Task: estimate the DFT-r2SCAN result for Hf1 O4 Sn1 (No. 65).
Answer: calculated density 8.128 g/cm³, mean NN distance 2.071 angstrom, unit-cell parameter a 6.769 angstrom, unit-cell parameter b 6.819 angstrom, c-axis length 3.198 angstrom and mean distance between the hafnium site and the 6 closest atoms 2.075 angstrom

Task: estimate the DFT-PBE result for O4 Ti1 V1 (No. 44).
Answer: calculated density 3.960 g/cm³, mean NN distance 1.908 angstrom, unit-cell parameter a 3.689 angstrom, unit-cell parameter b 3.838 angstrom, c-axis length 9.642 angstrom and minimum V–neighbor distance d_min 1.887 angstrom

Q: What does DFT-PBE give for Li2 O6 Ta1 V1 (No. 148)?
A: The calculated density is 5.605 g/cm³, the mean NN distance is 1.921 angstrom, the unit-cell parameter a is 5.079 angstrom, the c-axis length is 13.60 angstrom and the mean distance between the vanadium site and the 6 closest atoms is 1.888 angstrom.

Task: estimate the DFT-PBE result for Fe4Ni (R-3m).
Answer: calculated density 8.050 g/cm³, mean NN distance 2.457 angstrom, unit-cell parameter a 4.039 angstrom, c-axis length 12.36 angstrom and mean distance between the nickel site and the 8 closest atoms 2.478 angstrom

Q: What does DFT-PBEsol give for Ga3P2As (Imm2)?
A: The calculated density is 4.583 g/cm³, the mean NN distance is 2.367 angstrom, the unit-cell parameter a is 3.898 angstrom, the unit-cell parameter b is 11.69 angstrom, the c-axis length is 5.505 angstrom and the mean distance between the gallium site and the 4 closest atoms is 2.386 angstrom.

Q: What does DFT-PBEsol give for Bi1 O3 Ti1 (No. 99)?
A: The calculated density is 8.091 g/cm³, the mean NN distance is 2.011 angstrom, the unit-cell parameter a is 3.946 angstrom, the c-axis length is 4.018 angstrom and the mean distance between the titanium site and the 6 closest atoms is 2.006 angstrom.

Q: What does DFT-PBE give for Al1 Co1 Ru1 Sn1 (No. 99)?
A: The calculated density is 8.799 g/cm³, the mean NN distance is 2.625 angstrom, the unit-cell parameter a is 3.100 angstrom, the c-axis length is 6.004 angstrom and the mean distance between the tin site and the 14 closest atoms is 2.858 angstrom.

Q: What does DFT-PBE give for Pb2SnTiO6 (P4/mmm)?
A: The calculated density is 8.474 g/cm³, the mean NN distance is 2.155 angstrom, the unit-cell parameter a is 4.058 angstrom, the c-axis length is 8.055 angstrom and the mean distance between the tin site and the 6 closest atoms is 2.050 angstrom.

Task: estimate the DFT-PBE result for Te1 Zn1 (No. 216).
Answer: calculated density 5.439 g/cm³, mean NN distance 2.675 angstrom, unit-cell parameter a 6.177 angstrom and mean distance between the zinc site and the 4 closest atoms 2.675 angstrom
As measured, Te1 Zn1 (F-43m) has a density of 5.668 g/cm³ (sphalerite) and a = 6.1 Å (bulk).

Task: estimate the DFT-PBE result for Ge1 Hf3 O8 (No. 65).
Answer: calculated density 8.519 g/cm³, mean NN distance 2.002 angstrom, unit-cell parameter a 6.727 angstrom, unit-cell parameter b 6.755 angstrom, c-axis length 6.315 angstrom and mean distance between the hafnium site and the 6 closest atoms 2.089 angstrom

Task: estimate the DFT-PBEsol result for Al1 Mn3 (No. 139).
Answer: calculated density 6.643 g/cm³, mean NN distance 2.531 angstrom, unit-cell parameter a 3.761 angstrom, c-axis length 6.779 angstrom and mean distance between the aluminum site and the 12 closest atoms 2.574 angstrom

Task: estimate the DFT-PBE result for B2 SiRu.
Answer: calculated density 8.462 g/cm³, mean NN distance 2.544 angstrom, unit-cell parameter a 2.937 angstrom and mean distance between the silicon site and the 8 closest atoms 2.544 angstrom
As measured, SiRu (Pm-3m) has a density of 8.5 g/cm³ (β, B2) and a = 2.9 Å (α, CsCl type).

Q: What does DFT-PBE give for gamma′-Fe₄N (collinear AFM, moments changing sign from one (111) plane to the next)?
A: The calculated density is 7.406 g/cm³ and the mean NN distance is 2.032 angstrom.
In experiments on Fe4N (roaldite, γ', Pm-3m), the density is 7.21 g/cm³.

Q: What does rev-vdW-DF2 give for TiReTe4 (P-6m2)?
A: The calculated density is 7.838 g/cm³, the mean NN distance is 2.744 angstrom, the unit-cell parameter a is 3.681 angstrom, the c-axis length is 13.44 angstrom and the mean distance between the titanium site and the 6 closest atoms is 2.776 angstrom.

Q: What does DFT-PBEsol give for Bi1 Ge2 Sb3 Se8 (No. 6)?
A: The calculated density is 6.092 g/cm³, the mean NN distance is 2.627 angstrom, the unit-cell parameter a is 6.286 angstrom, the unit-cell parameter b is 3.731 angstrom, the c-axis length is 15.71 angstrom and the conventional-cell β is 92.06 °.

Q: What does DFT-PBE give for cubic perovskite SrNbO3 (Pm-3m) (-0.75% biaxial strain in the (001) plane)?
A: The calculated density is 5.747 g/cm³, the mean NN distance is 2.184 angstrom, the minimum first-shell distance around Sr is 2.846 angstrom, the largest Sr–ligand distance in the first coordination shell is 2.864 angstrom and the relative change in the (001) interplanar spacing is 0.485 %.

Task: estimate the DFT-PBE result for Pb2TiCrO6 (P4/mmm).
Answer: calculated density 8.384 g/cm³, mean NN distance 2.109 angstrom, unit-cell parameter a 3.920 angstrom, c-axis length 7.865 angstrom and mean distance between the chromium site and the 6 closest atoms 1.950 angstrom

Q: What does DFT-PBE give for Se (No. 51)?
A: The calculated density is 5.206 g/cm³, the unit-cell parameter a is 8.468 angstrom, the unit-cell parameter b is 2.714 angstrom and the mean distance between the selenium site and the 6 closest atoms is 2.957 angstrom.
In the lab, Se (gray (metallic), hexagonal, P3121) shows a density of 4.81 g/cm³ (293 K).

Q: What does DFT-PBEsol give for Co2 Ru1 Si8 Ti1 (No. 123)?
A: The calculated density is 4.899 g/cm³, the mean NN distance is 2.337 angstrom, the unit-cell parameter a is 5.012 angstrom, the c-axis length is 6.633 angstrom and the mean distance between the titanium site and the 8 closest atoms is 2.578 angstrom.

Q: What does DFT-PBE give for Mg1 O2 Sn1 (No. 187)?
A: The calculated density is 4.550 g/cm³, the mean NN distance is 2.262 angstrom, the unit-cell parameter a is 3.918 angstrom, the c-axis length is 4.805 angstrom and the mean distance between the tin site and the 5 closest atoms is 2.318 angstrom.

Task: estimate the DFT-PBEsol result for PtRuNi2Si4 (Pm).
Answer: calculated density 8.458 g/cm³, mean NN distance 2.318 angstrom, unit-cell parameter a 5.496 angstrom, unit-cell parameter b 3.114 angstrom, c-axis length 6.032 angstrom and conventional-cell β 90.13 °

Q: What does DFT-PBEsol give for Co1 Tl3 (No. 136)?
A: The calculated density is 12.54 g/cm³, the mean NN distance is 2.662 angstrom, the unit-cell parameter a is 6.978 angstrom, the c-axis length is 7.311 angstrom and the avg. 1NN shell distance (Tl site) is 2.722 angstrom.

Q: What does PBE+D3(BJ) give for Br1 Hg2 Sb1 (No. 160)?
A: The calculated density is 7.036 g/cm³, the mean NN distance is 2.805 angstrom, the unit-cell parameter a is 4.762 angstrom, the c-axis length is 21.73 angstrom and the mean distance between the antimony site and the 4 closest atoms is 2.744 angstrom.

Task: estimate the DFT-PBEsol result for Cu2 S4 Si1 Zn1 (No. 31).
Answer: calculated density 4.119 g/cm³, mean NN distance 2.195 angstrom, unit-cell parameter a 7.276 angstrom, unit-cell parameter b 6.358 angstrom, c-axis length 6.080 angstrom and mean distance between the silicon site and the 4 closest atoms 2.152 angstrom
Experimentally, it has a density of 3.97 g/cm³ (orthorhombic wurtz-stannite, calculated from X-ray cell) and a = 7.437, b = 6.4, c = 6.139 Å (single crystal, 296 K, single-crystal X-ray diffraction, on the paper's own axes).

Q: What does DFT-PBEsol give for Ni1 Sb1 Yb1 (No. 216) (biaxial ε∥ = +1.2%, (001) plane)?
A: The calculated density is 9.384 g/cm³, the mean NN distance is 2.729 angstrom, the minimum first-shell distance around Ni is 2.729 angstrom, the largest Ni–ligand distance in the first coordination shell is 2.729 angstrom and the relative change in the (001) interplanar spacing is -0.468 %.

Task: estimate the DFT-PBE result for Ca1 Mg1 O2 (No. 166).
Answer: calculated density 3.385 g/cm³ and mean NN distance 2.244 angstrom

Task: estimate the DFT-PBEsol result for Pb3Si3CGe5 (P3m1).
Answer: calculated density 6.253 g/cm³, mean NN distance 2.405 angstrom, unit-cell parameter a 4.035 angstrom, c-axis length 20.36 angstrom and avg. 1NN shell distance (Pb site) 2.552 angstrom

Task: estimate the DFT-PBE result for Al2 Ga1 Lu1 O6 (No. 146).
Answer: calculated density 6.421 g/cm³, mean NN distance 1.933 angstrom, unit-cell parameter a 5.065 angstrom, c-axis length 13.78 angstrom and mean distance between the lutetium site and the 6 closest atoms 2.217 angstrom

Q: What does DFT-PBEsol give for Ba1 O3 Ta1 (No. 221)?
A: The calculated density is 8.937 g/cm³, the mean NN distance is 2.211 angstrom, the unit-cell parameter a is 4.083 angstrom and the mean distance between the tantalum site and the 6 closest atoms is 2.041 angstrom.

Task: estimate the DFT-PBEsol result for Ti4C3N (R-3m).
Answer: calculated density 5.138 g/cm³, mean NN distance 2.122 angstrom, unit-cell parameter a 3.023 angstrom, c-axis length 29.58 angstrom and mean distance between the titanium site and the 6 closest atoms 2.137 angstrom

Q: What does DFT-PBE give for Ag4 Al1 Ga3 O8 (No. 164)?
A: The calculated density is 6.756 g/cm³, the mean NN distance is 2.033 angstrom, the unit-cell parameter a is 3.007 angstrom, the c-axis length is 24.97 angstrom and the mean distance between the silver site and the 2 closest atoms is 2.119 angstrom.

Q: What does DFT-PBEsol give for Nb1 Re1 Si1 (No. 189)?
A: The calculated density is 11.59 g/cm³, the mean NN distance is 2.525 angstrom, the unit-cell parameter a is 6.829 angstrom, the c-axis length is 3.269 angstrom and the mean distance between the rhenium site and the 12 closest atoms is 2.784 angstrom.
In the lab, it shows a = 6.719, c = 3.485 Å (hexagonal ZrNiAl-type, 300 K, powder XRD).